GGA-PBE predicts that GeSi3 [P-6m2] (+1.5% equibiaxial strain in (11-20), other strain components zero) has a calculated smallest direct gap of 0.654 eV.
HSE03 predicts that MgSiN2 [R3m] has a calculated smallest direct gap of 2.836 eV. As measured, MgSiN2 (Pna21) has a smallest direct gap of 6.35 eV (film, optical transmittance).
GGA-PBEsol gives Ga4AlAs5 [R3m] a calculated smallest direct gap of 0.292 eV. As measured, Al0.2Ga0.8As (alloy, F-43m) has a band gap of 1.76 eV (film, low temperature, -400 mV bias, photocurrent onset).
RPBE gives BeCd3S3Se [R3m] (lattice parameters set to BeZn3S3Se values) a calculated smallest direct gap of 1.447 eV.